Simulation summary

crystal, space group, system, functional, remark, computed max. energy gap near E_F [eV], computed E_gap (HOMO-LUMO) [eV], experimental value
Ga4PAs2Sb, Amm2, -, HSE06, -, 0.539, 0.539, -
2H-BaNiO3, P63/mmc, "Nb substituting for Ni, 1 in 6", PBE0, "doubtful: the run may have ended in a false, metastable or unconverged electronic or spin state", 2.274, 0.000, -
La2Hf3O9, I23, "vanadium incorporated on the Hf sublattice, substitution level 1/6", r2SCAN+D3(BJ)-ATM, -, 1.926, 0.774, -
1T-HfS2, P-3m1, -, DD-r2SCANH, -, 2.101, 2.101, band gap = 2.0 eV (1T layered)